DFT results

EAM (force field) gives Zr2FeCo (space group P4/mmm) a C44 of 83.47 GPa, a Poisson's ratio νH in the Hill approximation of 0.341, a longitudinal wave velocity of the polycrystalline aggregate of 5.126 km s⁻¹, a transverse sound velocity vt of the polycrystalline aggregate of 2.520 km s⁻¹ and a Debye temperature from elastic wave velocities of 335.4 K.

PET-OMat-S (machine-learned potential) gives hexagonal As1 Fe3 W2 (space group #194) a C44 of 107.3 GPa, a Poisson's ratio νH in the Hill approximation of 0.289, a longitudinal wave velocity of the polycrystalline aggregate of 5.258 km s⁻¹, a transverse sound velocity vt of the polycrystalline aggregate of 2.865 km s⁻¹ and a Debye temperature from elastic wave velocities of 408.8 K.

SevenNet-l3i5 (machine-learned potential) predicts that rhombohedral ordered Mg0.8Zn0.2Se0.2Te0.8 (space group #160) has a C44 of 12.67 GPa, a Poisson's ratio νH in the Hill approximation of 0.320, a longitudinal wave velocity of the polycrystalline aggregate of 3.773 km s⁻¹, a transverse sound velocity vt of the polycrystalline aggregate of 1.942 km s⁻¹ and a Debye temperature from elastic wave velocities of 204.1 K.

PET-OMAD-S (machine-learned potential) gives BaRu2AsP (space group I4mm) a C44 of 37.62 GPa, a Poisson's ratio νH in the Hill approximation of 0.267, a longitudinal wave velocity of the polycrystalline aggregate of 4.443 km s⁻¹, a transverse sound velocity vt of the polycrystalline aggregate of 2.505 km s⁻¹ and a Debye temperature from elastic wave velocities of 305.6 K.

SevenNet-0 (machine-learned potential) gives Co2Al3 (space group P-3m1) a C44 of 51.01 GPa, a Poisson's ratio νH in the Hill approximation of 0.320, a longitudinal wave velocity of the polycrystalline aggregate of 6.433 km s⁻¹, a transverse sound velocity vt of the polycrystalline aggregate of 3.311 km s⁻¹ and a Debye temperature from elastic wave velocities of 463.4 K.

optB86b-vdW predicts that cubic Al1 Ir1 Li1 Ta1 (space group #216) has a C44 of 140.6 GPa, a Poisson's ratio νH in the Hill approximation of 0.268, a longitudinal wave velocity of the polycrystalline aggregate of 5.234 km s⁻¹, a transverse sound velocity vt of the polycrystalline aggregate of 2.947 km s⁻¹ and a Debye temperature from elastic wave velocities of 400.6 K.

Experiment gives CdO (Fm-3m) a Debye temperature of 255 K (NaCl structure, diffraction, divalent-ion scattering factors, X-ray Debye-Waller factors). PBEsol predicts that monteponite (CdO) has a C44 of 46.27 GPa, a Poisson's ratio νH in the Hill approximation of 0.351, a longitudinal wave velocity of the polycrystalline aggregate of 5.060 km s⁻¹, a transverse sound velocity vt of the polycrystalline aggregate of 2.426 km s⁻¹ and a Debye temperature from elastic wave velocities of 345.3 K.

SevenNet-0 (machine-learned potential) gives Ba4Sn3O10 (space group I4/mmm) a C44 of 52.74 GPa, a Poisson's ratio νH in the Hill approximation of 0.269, a longitudinal wave velocity of the polycrystalline aggregate of 5.425 km s⁻¹, a transverse sound velocity vt of the polycrystalline aggregate of 3.049 km s⁻¹ and a Debye temperature from elastic wave velocities of 403.5 K.

PET-OMat-S (machine-learned potential) predicts that tetragonal Al4 Co1 La2 Ru3 (space group #115) has a C44 of 19.86 GPa, a Poisson's ratio νH in the Hill approximation of 0.359, a longitudinal wave velocity of the polycrystalline aggregate of 4.593 km s⁻¹, a transverse sound velocity vt of the polycrystalline aggregate of 2.151 km s⁻¹ and a Debye temperature from elastic wave velocities of 270.3 K.

PBEsol predicts that AuIn3P2Te2 (space group P-4m2) has a C44 of 27.37 GPa, a Poisson's ratio νH in the Hill approximation of 0.342, a longitudinal wave velocity of the polycrystalline aggregate of 3.698 km s⁻¹, a transverse sound velocity vt of the polycrystalline aggregate of 1.811 km s⁻¹ and a Debye temperature from elastic wave velocities of 197.4 K.

In the lab, ZrN (Fm-3m) shows a C44 of 138 GPa (295 K, neutron scattering), a Poisson's ratio of 0.25 and a Debye temperature of 515 K (calorimetric). r2SCAN gives rock-salt ZrN (space group Fm-3m) a C44 of 127.2 GPa, a Poisson's ratio νH in the Hill approximation of 0.249, a longitudinal wave velocity of the polycrystalline aggregate of 8.116 km s⁻¹, a transverse sound velocity vt of the polycrystalline aggregate of 4.692 km s⁻¹ and a Debye temperature from elastic wave velocities of 676.0 K.

MACE-MPA-0 (machine-learned potential) predicts that tetragonal B1 Mn1 W1 (space group #127) (keeping the MoWB lattice) has a C44 of 100.3 GPa, a Poisson's ratio νH in the Hill approximation of 0.193, a longitudinal wave velocity of the polycrystalline aggregate of 4.736 km s⁻¹, a transverse sound velocity vt of the polycrystalline aggregate of 2.922 km s⁻¹ and a Debye temperature from elastic wave velocities of 416.8 K.

Stillinger-Weber (force field) predicts that trigonal Cd3 Se5 Te1 Zn3 (space group #156) has a C44 of 24.05 GPa, a Poisson's ratio νH in the Hill approximation of 0.292, a longitudinal wave velocity of the polycrystalline aggregate of 4.203 km s⁻¹, a transverse sound velocity vt of the polycrystalline aggregate of 2.278 km s⁻¹ and a Debye temperature from elastic wave velocities of 255.4 K.

PET-OMat-S (machine-learned potential) gives tetragonal ordered Ti0.5Hf2.5Ta2 (space group #123) a C44 of 49.00 GPa and a Poisson's ratio νH in the Hill approximation of 0.370.

SevenNet-l3i5 (machine-learned potential) predicts that rhombohedral Ga5 Ni2 Rh1 Ru2 (space group #166) has a C44 of 14.08 GPa, a Poisson's ratio νH in the Hill approximation of 0.441, a longitudinal wave velocity of the polycrystalline aggregate of 4.594 km s⁻¹, a transverse sound velocity vt of the polycrystalline aggregate of 1.488 km s⁻¹ and a Debye temperature from elastic wave velocities of 212.4 K.

MACE-MPA-0 (machine-learned potential) predicts that rhombohedral Ge4 Pd2 Pt1 (space group #166) has a C44 of 27.31 GPa, a Poisson's ratio νH in the Hill approximation of 0.413, a longitudinal wave velocity of the polycrystalline aggregate of 3.704 km s⁻¹, a transverse sound velocity vt of the polycrystalline aggregate of 1.423 km s⁻¹ and a Debye temperature from elastic wave velocities of 183.7 K.

Stillinger-Weber (force field) predicts that CdZn3Te4 (space group P-4m2) has a C44 of 21.86 GPa, a Poisson's ratio νH in the Hill approximation of 0.321, a longitudinal wave velocity of the polycrystalline aggregate of 3.651 km s⁻¹, a transverse sound velocity vt of the polycrystalline aggregate of 1.874 km s⁻¹ and a Debye temperature from elastic wave velocities of 201.8 K.

MACE-MPA-0 (machine-learned potential) predicts that trigonal Au3 In6 Pd1 (space group #156) has a C44 of 17.71 GPa, a Poisson's ratio νH in the Hill approximation of 0.386, a longitudinal wave velocity of the polycrystalline aggregate of 2.827 km s⁻¹, a transverse sound velocity vt of the polycrystalline aggregate of 1.219 km s⁻¹ and a Debye temperature from elastic wave velocities of 142.5 K.

PET-OMAD-S (machine-learned potential) gives Cs4HgP2 (space group R-3m) a C44 of 4.45 GPa, a Poisson's ratio νH in the Hill approximation of 0.316, a longitudinal wave velocity of the polycrystalline aggregate of 2.295 km s⁻¹, a transverse sound velocity vt of the polycrystalline aggregate of 1.190 km s⁻¹ and a Debye temperature from elastic wave velocities of 113.3 K.

MACE-MPA-0 (machine-learned potential) gives trigonal Cd3 Hg3 S4 Te2 (space group #156) a C44 of 12.46 GPa, a Poisson's ratio νH in the Hill approximation of 0.354, a longitudinal wave velocity of the polycrystalline aggregate of 3.100 km s⁻¹, a transverse sound velocity vt of the polycrystalline aggregate of 1.473 km s⁻¹ and a Debye temperature from elastic wave velocities of 158.9 K.

PET-OMat-S+D3(BJ) (machine-learned potential) predicts that hexagonal B1 Br3 (space group #176) (8 GPa) has a C44 of 9.58 GPa and a Poisson's ratio νH in the Hill approximation of 0.320.

MACE-MPA-0 (machine-learned potential) gives trigonal B1 Br1 O3 Sn2 (space group #150) a C44 of 10.76 GPa, a Poisson's ratio νH in the Hill approximation of 0.308, a longitudinal wave velocity of the polycrystalline aggregate of 3.228 km s⁻¹, a transverse sound velocity vt of the polycrystalline aggregate of 1.700 km s⁻¹ and a Debye temperature from elastic wave velocities of 210.0 K.

SevenNet-l3i5 (machine-learned potential) gives hexagonal Al3 Co1 Y3 Zn2 (space group #189) a C44 of 40.91 GPa, a Poisson's ratio νH in the Hill approximation of 0.329, a longitudinal wave velocity of the polycrystalline aggregate of 4.748 km s⁻¹, a transverse sound velocity vt of the polycrystalline aggregate of 2.398 km s⁻¹ and a Debye temperature from elastic wave velocities of 295.8 K.

r2SCAN predicts that TlNiInF6 (space group P312) (on the lattice of TlNiGaF6) has a C44 of 18.21 GPa, a largest atomic spin magnetic moment of 1.738 μB, a Poisson's ratio νH in the Hill approximation of 0.412, a longitudinal wave velocity of the polycrystalline aggregate of 3.688 km s⁻¹, a transverse sound velocity vt of the polycrystalline aggregate of 1.429 km s⁻¹ and a Debye temperature from elastic wave velocities of 191.9 K.

optB88-vdW gives cubic Fe1 Ru1 Ta1 Tl1 (space group #216) a C44 of 87.42 GPa, a Poisson's ratio νH in the Hill approximation of 0.332, a longitudinal wave velocity of the polycrystalline aggregate of 4.660 km s⁻¹, a transverse sound velocity vt of the polycrystalline aggregate of 2.337 km s⁻¹ and a Debye temperature from elastic wave velocities of 311.2 K.

PET-OMat-S (machine-learned potential) predicts that Chevrel-phase UMo6S8 has a C44 of 66.78 GPa, a Poisson's ratio νH in the Hill approximation of 0.241, a longitudinal wave velocity of the polycrystalline aggregate of 4.980 km s⁻¹, a transverse sound velocity vt of the polycrystalline aggregate of 2.909 km s⁻¹ and a Debye temperature from elastic wave velocities of 366.5 K.

PET-OMat-S (machine-learned potential) predicts that Mo4V (space group I4/m) has a C44 of 81.83 GPa, a Poisson's ratio νH in the Hill approximation of 0.317, a longitudinal wave velocity of the polycrystalline aggregate of 6.273 km s⁻¹, a transverse sound velocity vt of the polycrystalline aggregate of 3.245 km s⁻¹ and a Debye temperature from elastic wave velocities of 435.9 K.

PET-OMAD-S (machine-learned potential) predicts that tetragonal Ir1 Ti5 W4 (space group #123) has a C44 of 46.14 GPa, a Poisson's ratio νH in the Hill approximation of 0.401, a longitudinal wave velocity of the polycrystalline aggregate of 4.380 km s⁻¹, a transverse sound velocity vt of the polycrystalline aggregate of 1.784 km s⁻¹ and a Debye temperature from elastic wave velocities of 242.4 K.

MACE-MPA-0 (machine-learned potential) gives tetragonal Co8 Ge4 Li3 Zn1 (space group #139) a C44 of 88.49 GPa, a Poisson's ratio νH in the Hill approximation of 0.267, a longitudinal wave velocity of the polycrystalline aggregate of 5.172 km s⁻¹, a transverse sound velocity vt of the polycrystalline aggregate of 2.916 km s⁻¹ and a Debye temperature from elastic wave velocities of 427.1 K.

PBEsol predicts that rhombohedral As4 Ga7 Sb3 (space group #146) (keeping the In7As4Sb3 lattice) has a C44 of 23.79 GPa, a Poisson's ratio νH in the Hill approximation of 0.027, a longitudinal wave velocity of the polycrystalline aggregate of 3.431 km s⁻¹, a transverse sound velocity vt of the polycrystalline aggregate of 2.392 km s⁻¹ and a Debye temperature from elastic wave velocities of 246.8 K.

MACE-MPA-0 (machine-learned potential) gives trigonal Al2 Hf6 O1 (space group #164) a C44 of 70.44 GPa, a Poisson's ratio νH in the Hill approximation of 0.294, a longitudinal wave velocity of the polycrystalline aggregate of 4.369 km s⁻¹, a transverse sound velocity vt of the polycrystalline aggregate of 2.358 km s⁻¹ and a Debye temperature from elastic wave velocities of 297.3 K.

PBEsol predicts that Co3Ni2Si5 (space group P4/mmm) has a C44 of 74.40 GPa and a largest atomic spin magnetic moment of 0.480 μB.